{"formula": "TiZr₆N₇", "sg": "R-3m", "case": "(0001) plane strained biaxially by +1%", "xc": "LDA", "volume [Å³ per atom]": 11}
{"formula": "Mo2SSe3", "case": "sheet, +2% uniaxial strain along a shortest lattice vector", "xc": "PBE", "calculated smallest direct gap [eV]": 1.404}
{"formula": "Al", "xc": "PBE", "elastic constant C44 [GPa]": 36.70, "Drude plasma energy (mean over directions) [eV]": 12.45, "resistivity times mean free path, ρλ (mean over directions) [10⁻¹⁶ Ω m²]": 5.039, "Poisson's ratio (Hill average)": 0.317, "longitudinal speed of sound in a polycrystal [km/s]": 6.713, "transverse speed of sound in a polycrystal [km/s]": 3.476, "lab value": "C44 = 28.5 GPa (cubic, single crystal, 298 K), plasma energy = 12.5 eV (298 K, intraband Drude strength, optical), product of resistivity and mean free path = 7.6 10⁻¹⁶ Ω m² (single crystal, by Fuchs' model, residual resistivity against thickness), Poisson's ratio = 0.33 (cast), longitudinal speed of sound = 6.42 km/s (298 K), transverse speed of sound = 3100 m/s (fcc, 293 K)"}
{"formula": "SnAlMn₆C₂", "sg": "P4/mmm", "xc": "PBEsol", "density of states within about 0.2 eV of the Fermi level [states/eV per atom]": 0.751, "spin polarisation near the Fermi level [%]": -41.94, "largest spin moment on one atom [μB]": 1.199}
{"formula": "18H-SiC", "sg": "P3m1", "case": "(11-20) plane strained biaxially by +2%", "xc": "HSE06@PBE", "calculated smallest direct gap [eV]": 4.052, "lab value": "unstrained SiC (3C, F-43m): smallest direct gap = 6.0 eV (298 K)"}
{"formula": "AlN", "case": "pressurized to 12 GPa", "xc": "r²SCAN+D4", "remark": "without LO-TO splitting", "top optical phonon [cm⁻¹]": 788, "lab value": "AlN (F-43m): highest zone-centre phonon = 646 cm⁻¹ (film, infrared spectroscopic ellipsometry)"}
{"formula": "Mo₅W", "sg": "P2/m", "xc": "PBEsol", "energy of formation [eV per atom]": 0.0}
{"formula": "PbZn", "sg": "Pmma", "xc": "BLYP", "volume [Å³ per atom]": 28}
{"formula": "Ga₄Al₂P₃As₃", "sg": "P1", "case": "under uniaxial strain of -1% in the [010] direction", "xc": "r²SCAN+D3(BJ)-ATM", "remark": "doubtful: the result may have an error that comes from the set-up or the analysis", "hole mass (harmonic mean over directions) [m_e]": 0.238}
{"formula": "Zn₅S₂Se₂Te", "sg": "R3m", "xc": "LDA", "energy of formation [eV per atom]": -0.6}
{"formula": "tetragonal SrSi₂", "xc": "PBE", "density of states within about 0.2 eV of the Fermi level [states/eV per atom]": 0.310}
{"formula": "enargite (Cu₃AsS₄)", "case": "(001) plane strained biaxially by -1.6%", "xc": "PBE", "energy relative to the unstrained cell [meV/atom]": 4.757, "mean in-plane stress, positive in tension [GPa]": -2.477}
{"formula": "VMoZn6", "sg": "P4/mmm", "case": "+0.8% biaxial strain in the (100) plane", "xc": "vdW-DF", "density of states within about 0.2 eV of the Fermi level [states/eV per atom]": 0.361, "energy relative to the unstrained cell [meV/atom]": 1.169, "mean in-plane stress, positive in tension [GPa]": 1.541}
{"formula": "NiCo₂IrSi₄", "sg": "Pm", "xc": "PBEsol", "lattice constant a [Å]": 5.365, "lattice constant b [Å]": 3.018, "lattice constant c [Å]": 5.981, "density [g/cm³]": 8.250, "mean distance to the nearest neighbour [Å]": 2.283, "β of the conventional cell [°]": 90.72}
{"formula": "NbTaO₅", "sg": "Pmm2", "xc": "LDA", "volume [Å³ per atom]": 14}
{"formula": "WMoSe2Te2", "sg": "P-6m2", "xc": "LDA (VWN)", "calculated band gap [eV]": 0.6}
{"formula": "NiCoFe₂", "sg": "P4mm", "xc": "PBEsol", "lattice constant a [Å]": 2.883, "lattice constant c [Å]": 15.82, "density [g/cm³]": 8.685, "mean distance to the nearest neighbour [Å]": 2.424, "shortest distance from Fe to its first shell of neighbours [Å]": 2.411, "longest distance from Fe to its first shell of neighbours [Å]": 2.883}
{"formula": "W2MoS9", "sg": "Cmmm", "xc": "PET-OMAD-S (machine-learned potential)", "bulk modulus [GPa]": 74}
{"formula": "ReNbS₂Se₂", "sg": "R3m", "xc": "LDA", "calculated band gap [eV]": 0.0}
{"formula": "Cu6PbGa", "sg": "Pmm2", "xc": "PBE", "density of states within about 0.2 eV of the Fermi level [states/eV per atom]": 0.290}
{"formula": "AlCo₃C", "sg": "Pm-3m", "case": "using the Co₃SnC cell parameters", "xc": "PBEsol", "density of states within about 0.2 eV of the Fermi level [states/eV per atom]": 0.628, "largest spin moment on one atom [μB]": 0.000}
{"formula": "Bi₃Y₄Sb", "sg": "Pm-3m", "xc": "PBE", "remark": "without LO-TO splitting", "top optical phonon [cm⁻¹]": 149}
{"formula": "Cs2SnGeBr6", "sg": "P4/m", "case": "+2.4% biaxial strain in the (100) plane", "xc": "PBEsol", "calculated band gap [eV]": 0.3, "lab value": "unstrained Cs2SnGeBr6 (alloy, Pm-3m): band gap = 1.9 eV (diffuse reflectance)"}
{"formula": "ordered MoSe₁.₅Te₀.₅", "sg": "P3m1", "xc": "PBE+D3(BJ)", "energy of formation [eV per atom]": -0.6}
{"formula": "PtCr₂Se₂Te₄", "sg": "P3m1", "xc": "revPBE", "remark": "doubtful: it includes the strain energy of another functional's geometry", "energy of formation [eV per atom]": -0.3}
{"formula": "Sn₄Cs₂Cl₅Br₅", "sg": "Cm", "xc": "PBE", "calculated band gap [eV]": 2.9}
{"formula": "tetragonal NbYO₄", "sg": "I4₁/a", "case": "pressurized to 5 GPa", "xc": "LAK", "remark": "doubtful: it includes the strain energy of another functional's geometry", "enthalpy relative to the P-4m2 structure [meV/atom]": -267.1}
{"formula": "antifluorite Li₂Te", "case": "under uniaxial strain of -4.5% in the [001] direction", "xc": "PBEsol", "static permittivity": 8}
{"formula": "ordered Ge₀.₁Si₀.₉", "sg": "Cm", "case": "under uniaxial strain of +1% in the [010] direction", "xc": "HSE06@PBE", "calculated band gap [eV]": 1.0}
{"formula": "ScFeO₃", "sg": "R32", "xc": "PBEsol", "remark": "not the ground state", "density [g/cm³]": 4.555, "mean distance to the nearest neighbour [Å]": 2.007, "lattice constant a [Å]": 5.183, "lattice constant c [Å]": 13.99, "mean distance from the Sc site to its 6 nearest neighbours [Å]": 2.106}
{"formula": "ordered Hf₀.₅Ti₀.₅O₂", "sg": "I4₁md", "case": "(001) plane strained biaxially by +0.75%", "xc": "LDA", "mean electron mass [electron masses]": 1.12}
{"formula": "AlNiCo", "sg": "Cm", "case": "(001) plane strained biaxially by -2%", "xc": "PBE", "volume [Å³ per atom]": 11}